Computed values

We ran DFT (r2SCAN) on FeGa2Se4 (P-42m) and found that its cell volume per atom is 24.2 Å³ per atom.
When ordered ZnTe0.5Se0.5 (P-4m2) is calculated with HSEsol, the cell volume per atom is 25.1 Å³ per atom.
We ran r2SCAN+U+rVV10 on CrBr3 (P63/mcm) and found that its cell volume per atom is 27.8 Å³ per atom. Measurements on CrBr3 (R-3) find a volume of 25.74 Å³/atom (diffraction).
We ran hybrid DFT (HSE06) on CdTi(BO3)2 (R-3) and found that its cell volume per atom is 10.1 Å³ per atom.
We ran hybrid DFT (HSE06) on BaPb3O4 (P-62c) and found that its cell volume per atom is 21.3 Å³ per atom.
When PbPtTe (P2_13) is calculated with r2SCAN+rVV10, the cell volume per atom is 24.3 Å³ per atom.
When TiOF2 (titanyl fluoride) (P4/mmm) is calculated with DFT (r2SCAN), the cell volume per atom is 14.0 Å³ per atom.
When BaY2Te4 (Pnma) is calculated with r2SCAN+rVV10, the cell volume per atom is 35.3 Å³ per atom. Experimentally, it has a volume of 34.95 Å³/atom (diffraction).
We ran DFT (r2SCAN) on LiCo3Ga4 (Pmmm) and found that its cell volume per atom is 12.1 Å³ per atom.
We ran DFT (r2SCAN) on Ti5Si3N (P6_3/mcm) and found that its cell volume per atom is 13.6 Å³ per atom.
When Sr8AgN4 (R-3m) is calculated with r2SCAN+rVV10, the cell volume per atom is 28.5 Å³ per atom.
We ran DFT (r2SCAN) on BaAs2O6 (P-31m) and found that its cell volume per atom is 13.6 Å³ per atom.